Crystal; Space group; System; Theory; Mean atomic volume [Å³ per atom]; measured
zinc-blende AlP; -; -; PET-MAD-S 1.6 (machine-learned potential); 20.5; -
CuAu-ordered GaAlN₂; P4̄m2, #115; -0.5% biaxial strain in the (001) plane; PBE+D3; 11.0; -
SrGaSiH; P3m1, #156; -; DFT-LDA; 17.4; volume = 19.00 Å³/atom (diffraction)
K₂Sb₂Al₂O₇; P3̄m1, #164; -; r2SCAN+rVV10; 16.8; volume = 17.00 Å³/atom (293 K, diffraction)